Computed values

According to rev-vdW-DF2, a nanosheet of CaTlSCl (two monolayers in the same orientation, thallium above calcium) has a theoretical smallest direct gap of 1.118 eV.
According to rMS-RPBEl, VAu2 (No. 71) has a net magnetic moment of 0.67 μB per atom.
At the rSCAN level, HfScRu (No. 47) (1/1 superlattice) shows a density of states within about 0.4 eV of the Fermi level of 0.762 states/eV per atom.
According to HSE06, Ti2CuZn3 (R-3m) has a volume of 14.8 Å³ per atom.
At the r²SCAN level, LiScS2 (P3m1) shows an onset of strong absorption (10 per μm) of 2.845 eV, a reflectance at 589 nm of 23.56 %, a refractive index at 589 nm of 2.886, an extinction coefficient at 589 nm of 0.000, a refractive index at 193 nm of 1.856 and an extinction coefficient at 193 nm of 1.564.
At the r²SCAN level, ZnSiSbAs (No. 7) (2/2 superlattice) shows a volume of 24.4 Å³ per atom.
According to PBEsol, K2TaNbO6 (R3m) (2 + 2 superlattice) has a median energy of the optical transitions of 5.626 eV.
At the r²SCAN level, HfBiSb (No. 129) (1/1 superlattice) shows an elastic constant C44 of 19.11 GPa, a Poisson's ratio (Hill average) of 0.330, a longitudinal speed of sound in a polycrystal of 3.415 km/s, a transverse speed of sound in a polycrystal of 1.719 km/s and an elastic Debye temperature of 193.8 K.
According to HSE06, MoNi3 (No. 221) (remark: doubtful: it includes the strain energy of another functional's geometry) has a formation energy of 0.24 eV per atom.
According to mBJ, CdSiP2 (I-42d) has a mean electron effective mass of 0.38 electron masses.
At the PBEsol+D3(BJ) level, Al2SbAs (Cmmm) (1 + 1 superlattice) shows a formation energy of -0.09 eV per atom.
At the PET-OMat-S (machine-learned potential) level, SrNiAu2 (No. 160) shows a bulk modulus of 56 GPa.
At the HSE06+BSE level, ordered Sn0.5Ge0.5O2 (No. 65) shows a reflectance at 589 nm of 12.06 % and a refractive index at 589 nm of 2.064.
At the rev-vdW-DF2 level, ordered Si0.5Ge0.5SSe (No. 12) (1/1 superlattice) shows a mean electron effective mass of 0.73 electron masses.
According to PBEsol+DMFT, HfPtCo4 (No. 216) has a theoretical band gap of 0.00 eV.
According to MACE-MPA-0 (machine-learned potential), Ti6MoFe (Pm-3) has an elastic constant C11 of 169.0 GPa, an elastic constant C12 of 131.3 GPa, an elastic constant C44 of -0.19 GPa and a highest zone-centre vibration of the computed cell of 300.8 cm⁻¹.
At the HSE06 level, YCu4In (No. 216) shows a theoretical band gap of 0.00 eV.
According to r²SCAN, BaPdRuSiGe (No. 21) (1/1 superlattice) has a volume of 21.4 Å³ per atom.
According to HSE12s, Fr2ZnCdAs2 (P-6m2) (1 + 1 superlattice) has a volume of 34.6 Å³ per atom.
At the r²SCAN level, Zr2CuAsP (No. 156) (4/4 superlattice) shows a density of states within about 0.4 eV of the Fermi level of 0.440 states/eV per atom.
According to HSE06, a nanosheet of Pb2Bi2S5 (2L, θ = 0°, S aligned over a deeper S atom) has an electron affinity of 5.17 eV.
According to HSE06, ordered NaCuBr0.5Cl0.5I (No. 156) (2/2 superlattice) has a hole mass (harmonic mean over directions) of 0.702 m_e.
According to MACE-MPA-0 (machine-learned potential), LaNbVSi2C (P4/mmm) (2 + 2 superlattice) has a formation energy of -0.64 eV per atom.
At the PBEsol level, CaAg2Ge2 (I4/mmm) shows a volume of 19.8 Å³ per atom. When it is measured, the volume is 20.49 Å³/atom (diffraction).